First-principles data

LDA gives Ni6Ge2Si (P-62m) (-2% (0001) biaxial strain) a calculated band gap of 0.00 eV. HSE06 predicts that Ge6SSeTe4 (P3m1) (-1% (0001) biaxial strain) has a calculated band gap of 0.47 eV. optB88-vdW predicts that RbLiCdSe2 (I-4m2) has a calculated band gap of 1.48 eV. HSE06 predicts that Zr7Cr (Cmmm) has a calculated band gap of 0.00 eV. LDA gives L12 Pt3Ag (Pm-3m) (+1.6% uniaxial strain along [001], other dimensions held) a calculated band gap of 0.00 eV. HSE06 predicts that Ti3PtZn2 (P4mm) has a calculated band gap of 0.00 eV. PBEsol gives GaBP2 (R3m) ((10-10)-plane biaxial strain: +1.5%, cell clamped out of plane) a calculated band gap of 0.23 eV. HSE06 gives barium triselenide (BaSe3) (P-421m) a calculated band gap of 1.93 eV. Experiment gives it a band gap of 1.6 eV (powder, optical absorption edge). evGW0@r2SCAN predicts that CuAgGa2S2Se2 (P1) (in the unit cell of CuAgIn2S2Se2) has a calculated band gap of 0.70 eV. r2SCAN+rVV10 predicts that SrCuIn2Sn (I4mm) (on the lattice of SrAgIn2Sn) has a calculated band gap of 0.00 eV. HSE06 gives Ti4NbCo (P4/mmm) a calculated band gap of 0.00 eV. r2SCAN+SOC predicts that Ti3CuAl2 (P4/mmm) has a calculated band gap of 0.00 eV. r2SCAN gives Sr2AuSb (Fm-3m) a calculated band gap of 0.85 eV. HSE06 predicts that Ag5Cu3 (P4/mmm) (uniaxial strain ε = -1.5% along [110]) has a calculated band gap of 0.00 eV. r2SCAN predicts that Li4CaBi2 (R-3m) (on the lattice of Li4CaSb2) has a calculated band gap of 0.83 eV. EV93 predicts that RbKTl2BrCl3 (Pm) has a calculated band gap of 4.14 eV. HSE06 gives chalcopyrite zinc germanium arsenide (I-42d) a calculated band gap of 0.97 eV. When it is measured, the band gap is 1.15 eV. TM gives YSi2NbO8 (I-4m2) a calculated band gap of 2.72 eV. B3PW91 gives Ba2SrPbSe4 (P2/m) ((001)-plane biaxial strain: +2.25%, cell clamped out of plane) a calculated band gap of 3.27 eV. DD-RSH-CAM+SOC gives Mg2Al2S3Te2 (P-3m1) (P = 1.5 GPa) a calculated band gap of 2.95 eV. HSE06 predicts that PtCuAl2 (P-6m2) has a calculated band gap of 0.00 eV. DD-PBE0 predicts that SnSiO4 (P-421m) has a calculated band gap of 4.97 eV. DD-r2SCANH predicts that In3Al2N5 (I-4m2) has a calculated band gap of 1.83 eV. Experiment gives Al0.40In0.60N (alloy, P63mc) an optical gap of 2.3 eV (film, 298 K, apparent gap, high residual carrier concentration, optical transmittance). HSE06+D3(BJ) gives YBiO2I2 (P4mm) (+3% (001) biaxial strain) a calculated band gap of 2.57 eV.